DFT results

mBJ gives Hf2GeSiO8 [I-4] a CBM effective mass of 1.51 m₀. r²SCAN predicts that BiNbTe4 [Imma, #74] (+0.5% biaxial strain in the (010) plane) has a lattice parameter along the a axis of 7.707 Å, a unit cell dimension b of 8.843 Å, a c of 12.25 Å, a theoretical density of 6.461 g/cm³, an avg. NN distance r<sub>NN</sub> of 2.863 Å and a smallest first-neighbour distance of tellurium of 2.810 Å. rVV10 gives Ge2SnMgO4 [P4mm] (at 1.5 GPa) a change in cell volume of -4.780 %. HSE06@PBE gives WMoO<sub>6</sub> [#4] a computed E<sub>gap</sub> of 3.0 eV. GGA-PBE predicts that Mg<sub>2</sub>ScTaO<sub>6</sub> [#25] (remark: doubtful) has a harmonic mean of the directional hole effective masses of 2.590 m₀. r²SCAN gives VNbCN [#156] ((0001) plane strained biaxially by +3%, remaining dimensions unchanged) an avg. NN distance r<sub>NN</sub> of 2.159 Å, a smallest first-neighbour distance of carbon of 2.121 Å and a longest C bond length in the first coordination shell of 2.216 Å. GGA-PBEsol predicts that Ta<sub>2</sub>NbSi<sub>6</sub> [#21] ((001)-plane biaxial strain: +3%) has an atomic volume of 15 Å³ per atom. GGA-PBE predicts that SnGe<sub>3</sub>Se<sub>3</sub>Te [#6] has a computed E<sub>gap</sub> of 0.5 eV. GGA-PBE gives SiSn [#51] ((001)-plane biaxial strain: +0.75%) a softest optical mode frequency at q = 0 (negative if unstable) of 58.33 cm-1. GGA-PBE gives Ge<sub>2</sub>Bi<sub>2</sub>Te<sub>5</sub> [#8] ((100)-plane biaxial strain: +1%) a computed direct band gap of 0.334 eV. AM05 gives BaSrBi [#44] ((100)-plane biaxial strain: -3.6%) a ΔE vs. the undeformed cell of 23.66 meV atom⁻¹ and a direction-averaged in-plane stress σ<sub>ip</sub> (positive for tension) of -2.711 GPa. GGA-PBEsol predicts that GeSi<sub>5</sub>N<sub>8</sub> [#6] ((100)-plane biaxial strain: -3.6%) has a static relative permittivity of 9. DFT-LDA predicts that YRh<sub>5</sub> [#191] has an atomic volume of 16 Å³ per atom. Measurements on YRh5 (P6/mmm) find a volume of 16.38 Å³/atom (diffraction). GGA-PBEsol predicts that SrPbRu<sub>2</sub>O<sub>6</sub> [#121] ((110)-plane biaxial strain: +0.5%) has a magnetization M of 0.3 μ_B/atom. r²SCAN predicts that a freestanding sheet of ZrPI (+3% in-plane biaxial strain) has a harmonic mean of the directional hole effective masses of 2.425 m₀, a ΔE vs. the undeformed cell of 16.78 meV atom⁻¹ and an average in-plane stress (tensile positive) of 1.911 N/m. GGA-PBEsol predicts that CeLaZn<sub>4</sub> [#44] ((001)-plane biaxial strain: -1.5%) has a maximum site-projected spin moment of 0.296 μB, a ΔE vs. the undeformed cell of 2.363 meV atom⁻¹ and a direction-averaged in-plane stress σ<sub>ip</sub> (positive for tension) of -1.135 GPa. DFT-LDA predicts that MgIn2N2 [R-3m] (remark: doubtful: the gap is so narrow that the bands may be crossed or inverted) has a computed E<sub>gap</sub> of 0.1 eV. r²SCAN gives Mg<sub>3</sub>Al<sub>2</sub>N<sub>4</sub> [#15] (ε_[100] = +1.2%, uniaxial) a CBM effective mass of 0.29 m₀. SevenNet-l3i5 (machine-learned potential) predicts that Ga<sub>4</sub>PAs<sub>3</sub> [#38] (ε_[100] = +3.6%, uniaxial) has a ΔE vs. the undeformed cell of 7.762 meV atom⁻¹ and a σ (uniaxial, tension positive) of 3.033 GPa. WC predicts that gold (Au) [#225] has a near-Fermi-level density of states (DOS, window half-width ≈ 0.2 eV) of 0.278 states/eV per atom and a Fermi-surface average of v<sub>F</sub> of 13.76 10⁵ m/s. HSE06@PBE gives GeSiO<sub>4</sub> [#14] (uniaxially strained by +1% along [010], zero transverse strain) a computed E<sub>gap</sub> of 4.8 eV. r²SCAN predicts that KCdWNbO6 [F-43m] has a ΔE<sub>f</sub> of -2.2 eV per atom. GGA-PBEsol gives Zr<sub>3</sub>CoNi<sub>4</sub>Si<sub>4</sub> [#6] (at the lattice parameters of Ti<sub>3</sub>CoNi<sub>4</sub>Si<sub>4</sub>) a computed E<sub>gap</sub> of 0.0 eV. GGA-PBEsol gives dimanganese arsenide (Mn<sub>2</sub>As) [#129] (uniaxially strained by +2.4% along [110], zero transverse strain) a near-Fermi-level density of states (DOS, window half-width ≈ 0.2 eV) of 0.562 states/eV per atom, a spin polarization P close to the Fermi level of -38.20 %, a maximum site-projected spin moment of 2.972 μB, a ΔE vs. the undeformed cell of 5.543 meV atom⁻¹ and a σ (uniaxial, tension positive) of 5.825 GPa. As measured, unstrained Mn2As (tetragonal, P4/nmm) has an ordered moment of 3.7 μB (powder, for Mn, Mn(I) site, neutron diffraction). GGA-PBEsol predicts that TiNbCo<sub>4</sub>Al<sub>2</sub> [#115] ((001)-plane biaxial strain: +0.5%) (remark: doubtful: the average over energy may be far from the value at the Fermi level itself, and can even change the other way) has a near-Fermi-level density of states (DOS, window half-width ≈ 0.2 eV) of 0.899 states/eV per atom. PBE+D3(BJ) gives gamma-gallium(II) selenide [#160] ((0001)-plane biaxial strain: +1.5%) (remark: without LO-TO splitting) an ω<sub>max</sub>(Γ) of 303 cm-1. As measured, unstrained GaSe (γ, R3m) has a highest zone-centre phonon of 307.4 cm⁻¹ (single crystal, 298 K, A1 mode, Raman scattering). r²SCAN predicts that CuAl2 [I4/mmm] (+2.4% biaxial strain in the (001) plane) has an out-of-plane strain normal to (001) of -2.116 %. GGA-PBEsol predicts that SrHfTa<sub>2</sub>O<sub>8</sub> [#8] ((001)-plane biaxial strain: +0.75%) has a longest O bond length in the first coordination shell of 2.134 Å and an out-of-plane strain normal to (001) of 0.112 %. GGA-PBE predicts that PdAuSn<sub>8</sub> [#21] (under +3.38% shear between [001] and [100]) (remark: doubtful) has a near-Fermi-level density of states (DOS, window half-width ≈ 0.2 eV) of 0.439 states/eV per atom and a ΔE vs. the undeformed cell of 2.105 meV atom⁻¹. SevenNet-l3i5 (machine-learned potential) predicts that Mg<sub>3</sub>PdCu<sub>8</sub> [#115] has an atomic volume of 14 Å³ per atom. GGA-PBEsol gives ScCuMn<sub>2</sub>S<sub>4</sub> [#123] a magnetization M of 0.3 μ_B/atom. WC gives chalcopyrite AgAlSe2 [I-42d] (+3% biaxial strain in the (110) plane, other dimensions held) a computed E<sub>gap</sub> of 0.8 eV. In experiments on unstrained AgAlSe2 (I-42d), the band gap is 2.55 eV.